{"formula": "WHfSe4", "sg": "P1", "xc": "vdW-DF2", "volume [A^3/atom]": 25}
{"formula": "GaP", "case": "(0001) slab, about 13 Å thick, with B for the outermost Ga", "xc": "PBE", "average nearest-neighbor distance ⟨d_NN⟩ [Å]": 2.263, "geometric thickness (center to center of the outermost atoms) [Å]": 8.575, "d_NN between a substituted site and the rest of the film [Å]": 2.242}
{"formula": "GeAs2-type SiP2", "case": "ultrathin sheet, 2 layers", "observed": "bulk SiP2 (Pbam): optical gap 1.89 eV (300 K, optical absorption)", "xc": "PBE+D3(BJ)", "theoretical direct band gap [eV]": 0.991}
{"formula": "HfSe2", "sg": "P21/c", "case": "(001) slab, 6.6 Å film", "xc": "RPBE", "remark": "doubtful: it includes the strain energy of another functional's geometry", "specific surface energy [J m-2]": 0.2}
{"formula": "ZrO2", "sg": "P42/nmc", "case": "(100) surface, 3.6 Å film", "observed": "ZrO2 (tetragonal, P42/nmc): mean surface energy 0.9 J/m² (powder, nanostructure, surface enthalpy, nanocrystalline, area from XRD crystallite size, oxide melt solution calorimetry)", "xc": "PET-MAD-S 1.6 (machine-learned potential)", "specific surface energy [J m-2]": 1.1}
{"formula": "HfAl", "case": "(11-20) slab, about 8 Å thick", "xc": "PBE", "remark": "doubtful", "density of states within about 0.2 eV of the Fermi energy [states/eV per atom]": 0.622}
{"formula": "V2O5", "case": "(010) slab, about 12 Å thick, with S for the outermost O", "xc": "PBEsol", "valence band maximum below the vacuum level [eV]": 6.7}
{"formula": "sylvite (KCl)", "case": "(001) slab, 15.6 Å film", "observed": "KCl (Fm-3m): electron affinity 0.413 eV", "xc": "HSE06", "CBM depth below vacuum [eV]": 1.0}
{"formula": "SrCl2", "case": "(010) slab, about 13 Å thick, with I for the outermost Cl", "xc": "revPBE+D3(BJ)", "CBM depth below vacuum [eV]": 2.4}
{"formula": "ZrSe2", "sg": "Pca21", "case": "V_{Zr}[0] center, 24-atom cell", "observed": "undoped ZrSe2 (P-3m1): band gap 1.18 eV", "xc": "BLYP", "theoretical largest spacing between adjacent energy levels near the Fermi level [eV]": 0.450, "theoretical gap between the highest occupied and lowest unoccupied levels [eV]": 0.000}
{"formula": "Co3Pd", "sg": "Imm2", "case": "(100) slab, 5.1 Å film", "xc": "MEAM (force field)", "specific surface energy [J m-2]": 2.2}
{"formula": "GeSi2", "sg": "C2/m", "case": "(001) surface, 19.2 Å film, hydrogen-capped", "xc": "PBE", "surface energy referenced to the bulk and molecular H2 [J m-2]": 0.196}
{"formula": "MgSiO3", "sg": "C2/m", "case": "(001) slab, 5.6 Å film", "xc": "r2SCAN", "valence band maximum below the vacuum level [eV]": 6.7}
{"formula": "Sr2MnO4", "sg": "I4/mmm", "case": "neutral Sr vacancy, 28-atom cell", "xc": "PBEsol", "remark": "doubtful: the moment doesn't fit the electron count, so bands are partly filled on this k-mesh", "theoretical largest spacing between adjacent energy levels near the Fermi level [eV]": 0.406, "theoretical gap between the highest occupied and lowest unoccupied levels [eV]": 0.000}
{"formula": "Zn2SSe", "sg": "R3m", "case": "(11-20) slab, 3.9 Å film", "xc": "HSE06@PBE", "theoretical band gap [eV]": 3.7}
{"formula": "CuPt-ordered Ga2PAs", "case": "(11-20) slab, 6.0 Å film", "xc": "WC+SOC", "CBM depth below vacuum [eV]": 4.9}
{"formula": "AgO", "sg": "P42/mmc", "case": "(101) surface, 11.1 Å film", "xc": "PBEsol", "average nearest-neighbor distance ⟨d_NN⟩ [Å]": 2.065, "separation of the film's two opposite outermost atomic planes [Å]": 9.369, "shortest interatomic contact [Å]": 2.034}
{"formula": "NbMo2", "sg": "P-3m1", "xc": "PBEsol", "unit-cell edge length a [Å]": 4.474, "unit-cell edge length c [Å]": 2.761}
{"formula": "MoP2", "sg": "Cmc21", "case": "(010) slab, 16.7 Å film", "xc": "PET-OMAD-S (machine-learned potential)", "specific surface energy [J m-2]": 1.4}
{"formula": "ZrSnSe4", "sg": "P-3m1", "case": "V_{Se}[0] center (site 1 of 4), 36-atom cell, from the pure elements", "xc": "PET-OMat-S+D3(BJ) (machine-learned potential)", "ΔE_f [eV]": 1.4}
{"formula": "TiSiO4", "sg": "Cmmm", "xc": "PBE", "remark": "doubtful", "direction-averaged optical dielectric constant": 5.617}
{"formula": "HfMoN2O2", "sg": "C2/m", "case": "(110) surface, 11.2 Å film", "xc": "PBEsol", "remark": "doubtful: the cells may differ in a second way, such as a distortion that only some of them made, so their differences needn't come from the stated change", "specific surface energy [J m-2]": 0.6}
{"formula": "Fe3Co2Ni", "sg": "P-3m1", "case": "(11-20) slab, 8.0 Å film", "xc": "PBE", "specific surface energy [J m-2]": 2.1}
{"formula": "SnSi2Ge3", "sg": "Imm2", "case": "(010) slab, 18.2 Å film, hydrogen-capped", "xc": "r2SCAN", "CBM depth below vacuum [eV]": 3.5}
{"formula": "Mo2CuNiAl8", "sg": "P4/mmm", "xc": "EAM (force field)", "volume [A^3/atom]": 20}
{"formula": "HfSSe", "sg": "P3m1", "case": "under +1% of biaxial strain in the (0001) plane", "xc": "WC", "theoretical largest spacing between adjacent energy levels near the Fermi level [eV]": 0.600, "theoretical gap between the highest occupied and lowest unoccupied levels [eV]": 0.600}
{"formula": "FeTi2S2Se2", "sg": "C2/m", "case": "(001) slab, 10.5 Å film", "xc": "PBEsol", "remark": "doubtful", "electron work function [eV]": 4.8}
{"formula": "tetragonal rutile SnO2", "case": "N_{O} center, 1 in 32", "xc": "LDA", "remark": "doubtful: it includes the strain energy of another functional's geometry", "energy of substitution [eV]": 4.3}
{"formula": "TlSbPBr", "sg": "R3m", "xc": "PBEsol", "density of states within about 0.4 eV of the Fermi energy [states/eV per atom]": 0.139}
{"formula": "GaAlNAs", "sg": "R3m", "case": "(11-20) surface, 5.3 Å film", "xc": "PBEsol", "CBM depth below vacuum [eV]": 4.3}
{"formula": "NiCu2", "case": "(010) slab, about 11 Å thick", "xc": "LDA", "electron work function [eV]": 5.1}
{"formula": "PtPdSi", "sg": "C2/m", "xc": "PBEsol", "shortest interatomic contact [Å]": 2.439}